First-principles data

[PBE] NiFe (R-3m): net moment = 1.56 μB/atom; vs lab value: Fe0.5Ni0.5 (alloy, Fm-3m): saturation moment per atom 1.69 μB (experimental value quoted from Swartzendruber et al.)
[PBEsol] NbTa2VO8 (Pm, monoclinic): net moment = 0.22 μB/atom
[TPSS] MnGeS2 (C2/m, monoclinic), on the lattice of MnSnS2: net moment = 0.00 μB/atom
[LDA] CoFe2O4 (cobalt ferrite) (Fd-3m, cubic): net moment = 0.71 μB/atom; vs lab value: saturation moment per atom 0.529 μB (spinel, 0 K)
[HSE06] FeMgO3 (R-3, rhombohedral): net moment = 0.40 μB/atom
[AM05] rutile FeF2 (P42/mnm), on the lattice of MnF2: net moment = 1.33 μB/atom; vs lab value: FeF2 (amorphous): saturation moment per atom 1.3 μB (film, approximate; saturated at high field, below 21 K, magnetization)
[r2SCAN] Ni4PtFeMn2 (Pmm2, orthorhombic), +1.5% biaxial strain in the (010) plane: net moment = 1.65 μB/atom
[PBEsol] NiCoFeHf (P4mm, tetragonal): net moment = 0.89 μB/atom
[PBE] NiPtCoFe (Pmmm, orthorhombic), +5.4% shear strain between [001] and [010]: net moment = 1.39 μB/atom; vs lab value: unstrained NiPtCoFe (alloy, Fm-3m): saturation moment per atom 1.452 μB (50 K, isothermal magnetization)
[r2SCAN] TiBr3 (titanium(III) bromide), nanosheet, -1.5% uniaxial strain along a shortest lattice vector: net moment = 0.25 μB/atom
[r2SCAN] Zn2Ta2CrO8 (C2/c): net moment = 0.00 μB/atom
[PBE] Ni (Fm-3m): net moment = 0.62 μB/atom; vs lab value: saturation moment per atom 0.6 μB (bulk)